First-principles data

* HgGaSbTe (space group R3m), Se substituting for Te, 12.5% Se: r2SCAN meta-GGA a 4.441 angstrom, unit-cell edge length c 22.19 angstrom, average bond length at the dopant site (4 nearest neighbors) 2.682 angstrom, relative change in volume per atom -1.084 %
* tetragonal Li2TlI3 (space group P-4m2, #115): r2SCAN meta-GGA a 4.366 angstrom, unit-cell edge length c 10.91 angstrom
* zinc-blende MgSe (space group F-43m, #216): HSE06 hybrid DFT a 5.954 angstrom, density 3.251 g/cm³, mean nearest-neighbor separation 2.578 angstrom, mean bond length at the Mg site for 4-fold coordination 2.578 angstrom; vs observed: MgSe (cubic): density 4.2 g/cm³
* trigonal InGa3Te3Se (space group P3m1, #156), S-for-Se substitution, substitution level 1/4: r2SCAN+D3(BJ) a 4.049 angstrom, unit-cell edge length c 17.01 angstrom, average bond length at the dopant site (3 nearest neighbors) 2.552 angstrom, relative change in volume per atom -0.622 %
* tetragonal Ti4Rh5Al (space group P4/mmm, #123): r2SCAN meta-GGA a 2.937 angstrom, unit-cell edge length c 16.73 angstrom, density 8.435 g/cm³, mean nearest-neighbor separation 2.658 angstrom, shortest interatomic contact 2.601 angstrom
* triclinic ordered Ge0.875Si0.125 (space group P1, #1): r2SCAN meta-GGA a 3.988 angstrom, lattice parameter b 6.905 angstrom, unit-cell edge length c 6.907 angstrom
* InTe (space group Fm-3m): r2SCAN meta-GGA a 6.230 angstrom; vs observed: a = 6.177 Å (298 K)
* tetragonal CoPdP (space group P4/nmm, #129), Mn-for-Co substitution, substitution level 1/8: r2SCAN meta-GGA a 3.599 angstrom, unit-cell edge length c 5.789 angstrom, average bond length at the dopant site (4 nearest neighbors) 2.179 angstrom, relative change in volume per atom 0.623 %
* tetragonal ordered Cd0.5Hg0.5Se (space group I-42d, #122), Br-for-Se substitution, substitution level 1/16: r2SCAN meta-GGA a 6.200 angstrom, unit-cell edge length c 12.40 angstrom, average bond length at the dopant site (4 nearest neighbors) 2.991 angstrom, relative change in volume per atom 2.054 %
* monoclinic Ga6As5Sb (space group Pm, #6), In-for-Ga substitution (site 2 of 6), substitution level 1/24: HSE06 hybrid DFT a 7.078 angstrom, lattice parameter b 4.086 angstrom, unit-cell edge length c 10.01 angstrom, average bond length at the dopant site (4 nearest neighbors) 2.612 angstrom, relative change in volume per atom 0.911 %
* monoclinic HgZn2Se3 (space group Cc, #9), Bi-for-Hg substitution, substitution level 1/6: r2SCAN meta-GGA a 7.189 angstrom, lattice parameter b 12.52 angstrom, unit-cell edge length c 7.094 angstrom, average bond length at the dopant site (4 nearest neighbors) 2.880 angstrom, relative change in volume per atom 1.612 %
* orthorhombic Sc2CrSbO8 (space group Cmmm, #65): r2SCAN meta-GGA a 6.514 angstrom, lattice parameter b 6.726 angstrom, unit-cell edge length c 6.155 angstrom
* rhombohedral Cs2K2CdP2 (space group R-3m, #166): HSE06 hybrid DFT a 5.846 angstrom, unit-cell edge length c 29.32 angstrom, density 2.976 g/cm³, mean nearest-neighbor separation 3.056 angstrom, mean P NN distance 2.403 angstrom
* orthorhombic In2GaAl3Sb6 (space group Pmm2, #25), Sn-for-Al substitution (site 1 of 2), substitution level 1/6: r2SCAN meta-GGA a 4.477 angstrom, lattice parameter b 13.54 angstrom, unit-cell edge length c 6.333 angstrom, average bond length at the dopant site (4 nearest neighbors) 2.893 angstrom, relative change in volume per atom 2.767 %
* Hf2ZrS4Se2, two-dimensional structure: r2SCAN meta-GGA a 6.417 angstrom, lattice parameter b 11.10 angstrom, thickness between the outermost atoms 3.203 angstrom
* rhombohedral InGaZnO4 (space group R3m, #160): DFT (PBEsol) a 3.315 angstrom, unit-cell edge length c 25.75 angstrom
* trigonal WMoAl2N4 (space group P3m1, #156), P-for-N substitution (next to 4 Al), substitution level 1/16: r2SCAN meta-GGA a 3.070 angstrom, unit-cell edge length c 11.38 angstrom, average bond length at the dopant site (4 nearest neighbors) 2.174 angstrom, relative change in volume per atom 4.362 %
* rhombohedral Ba2IrCu (space group R3m, #160), Pt-for-Cu substitution, substitution level 1/7: r2SCAN meta-GGA a 4.394 angstrom, unit-cell edge length c 25.59 angstrom, average bond length at the dopant site (3 nearest neighbors) 2.586 angstrom, relative change in volume per atom 0.903 %
* tetragonal YZrGe (space group I4/mmm, #139): r2SCAN meta-GGA a 4.153 angstrom, unit-cell edge length c 15.96 angstrom, density 6.098 g/cm³, mean nearest-neighbor separation 2.971 angstrom, shortest interatomic contact 2.937 angstrom
* CdZn3SnO6 (space group R3m): r2SCAN meta-GGA a 3.382 angstrom, unit-cell edge length c 41.86 angstrom
* tetragonal Sc3AuAl2 (space group P4/mmm, #123): r2SCAN meta-GGA a 3.417 angstrom, unit-cell edge length c 9.937 angstrom, density 5.520 g/cm³, mean nearest-neighbor separation 2.918 angstrom, shortest interatomic contact 2.916 angstrom
* C11b Ti2Pd, Lu-for-Ti substitution, substitution level 1/18: r2SCAN meta-GGA a 3.121 angstrom, unit-cell edge length c 10.01 angstrom, average bond length at the dopant site (14 nearest neighbors) 3.007 angstrom, relative change in volume per atom 2.037 %
* tetragonal MgZrGa6 (space group P4/mmm, #123): r2SCAN meta-GGA a 5.854 angstrom, unit-cell edge length c 4.019 angstrom
* trigonal Cd2ZnSeTe2 (space group P3m1, #156): r2SCAN meta-GGA a 4.425 angstrom, unit-cell edge length c 21.82 angstrom